{"formula": "LaPt3Si", "sg": "P4mm, #99", "xc": "r2SCAN meta-GGA", "shear modulus [GPa]": 57, "Young's modulus [GPa]": 153}
{"formula": "ErAgTe2", "sg": "P-421m", "xc": "r2SCAN+rVV10", "shear modulus [GPa]": 25, "Young's modulus [GPa]": 63}
{"formula": "Ca4Bi3", "sg": "I-43d, #220", "xc": "r2SCAN meta-GGA", "shear modulus [GPa]": 18, "Young's modulus [GPa]": 46}
{"formula": "Ca2Ga2S5", "sg": "Pbca", "xc": "r2SCAN meta-GGA", "shear modulus [GPa]": 20, "Young's modulus [GPa]": 53}
{"formula": "Dy5As4S", "sg": "I4/m, #87", "xc": "r2SCAN meta-GGA", "shear modulus [GPa]": 61, "Young's modulus [GPa]": 149}
{"formula": "TiRu3C", "sg": "Pm-3m, #221", "xc": "r2SCAN meta-GGA", "shear modulus [GPa]": 181, "Young's modulus [GPa]": 449}
{"formula": "AuTl3Bi", "sg": "P4_2/mnm, #136", "xc": "r2SCAN meta-GGA", "shear modulus [GPa]": 3, "Young's modulus [GPa]": 10}
{"formula": "A15 Mo3Sn", "sg": "Pm-3n, #223", "xc": "r2SCAN meta-GGA", "shear modulus [GPa]": 111, "Young's modulus [GPa]": 286}
{"formula": "SnVO4", "sg": "I4_1md, #109", "xc": "r2SCAN meta-GGA", "shear modulus [GPa]": 96, "Young's modulus [GPa]": 250}
{"formula": "ThGeS", "sg": "I4/mmm, #139", "xc": "r2SCAN+rVV10", "shear modulus [GPa]": 65, "Young's modulus [GPa]": 163}
{"formula": "Ni4Ir", "sg": "I4/m, #87", "xc": "r2SCAN meta-GGA", "shear modulus [GPa]": 106, "Young's modulus [GPa]": 276}
{"formula": "GaV3O8", "sg": "Cm, #8", "xc": "r2SCAN+U", "shear modulus [GPa]": 62, "Young's modulus [GPa]": 164}
{"formula": "La5Te7", "sg": "C2/m, #12", "xc": "r2SCAN meta-GGA", "shear modulus [GPa]": 20, "Young's modulus [GPa]": 52}
{"formula": "RbSnH", "sg": "P2_1/m, #11", "xc": "r2SCAN+rVV10", "shear modulus [GPa]": 8, "Young's modulus [GPa]": 21}
{"formula": "CaZnTeS", "sg": "R3m", "xc": "r2SCAN+rVV10", "shear modulus [GPa]": 5, "Young's modulus [GPa]": 15}
{"formula": "Cs2AgZn(SCN)5", "sg": "Pmn2_1, #31", "xc": "r2SCAN+rVV10", "shear modulus [GPa]": 7, "Young's modulus [GPa]": 18}
{"formula": "Cu4Se5S", "sg": "Pmmn, #59", "xc": "r2SCAN meta-GGA", "shear modulus [GPa]": 15, "Young's modulus [GPa]": 42}
{"formula": "Ti3C2As", "sg": "P6_3/mmc, #194", "xc": "r2SCAN meta-GGA", "shear modulus [GPa]": 99, "Young's modulus [GPa]": 256}
{"formula": "chalcopyrite CuInSe2", "sg": "I-42d, #122", "xc": "r2SCAN meta-GGA", "shear modulus [GPa]": 23, "Young's modulus [GPa]": 62, "measured": "shear modulus 21.81 GPa (polycrystal, 295 K, from pulse-echo speeds of sound), Young's modulus 68.8 GPa (chalcopyrite, ultrasound)"}
{"formula": "Bi5Se8", "sg": "F-43m, #216", "xc": "r2SCAN+rVV10", "shear modulus [GPa]": 4, "Young's modulus [GPa]": 13}
{"formula": "CaPtP", "sg": "P6_3/mmc, #194", "xc": "r2SCAN+rVV10", "shear modulus [GPa]": 43, "Young's modulus [GPa]": 114}
{"formula": "K2PaF7", "sg": "C2/c, #15", "xc": "r2SCAN meta-GGA", "shear modulus [GPa]": 14, "Young's modulus [GPa]": 39}
{"formula": "HfZnGa", "sg": "P-6m2, #187", "xc": "r2SCAN meta-GGA", "shear modulus [GPa]": 86, "Young's modulus [GPa]": 211}
{"formula": "Sr3MgIn", "sg": "Cmcm", "xc": "DFT-LDA", "shear modulus [GPa]": 16, "Young's modulus [GPa]": 39}
{"formula": "BiTa7O19", "sg": "P-6c2, #188", "xc": "r2SCAN meta-GGA", "shear modulus [GPa]": 36, "Young's modulus [GPa]": 101}
{"formula": "Ti4MoC4N", "sg": "R-3m, #166", "xc": "r2SCAN+rVV10", "shear modulus [GPa]": 211, "Young's modulus [GPa]": 511}
{"formula": "Be2GeSiAs4", "sg": "I-4, #82", "xc": "r2SCAN meta-GGA", "shear modulus [GPa]": 61, "Young's modulus [GPa]": 146}
{"formula": "Hf5Sn2", "sg": "Cmcm, #63", "xc": "r2SCAN+rVV10", "shear modulus [GPa]": 45, "Young's modulus [GPa]": 119}
{"formula": "RbCu2VS4", "sg": "Ama2, #40", "xc": "r2SCAN meta-GGA", "shear modulus [GPa]": 13, "Young's modulus [GPa]": 33}
{"formula": "La5SbTe4", "sg": "I4/m, #87", "xc": "r2SCAN+rVV10", "shear modulus [GPa]": 28, "Young's modulus [GPa]": 72}
{"formula": "KInCr2O8", "sg": "C2/m, #12", "xc": "r2SCAN meta-GGA", "shear modulus [GPa]": 16, "Young's modulus [GPa]": 40}
{"formula": "Rb2InTe2", "sg": "P21/c", "xc": "r2SCAN+rVV10", "shear modulus [GPa]": 7, "Young's modulus [GPa]": 17}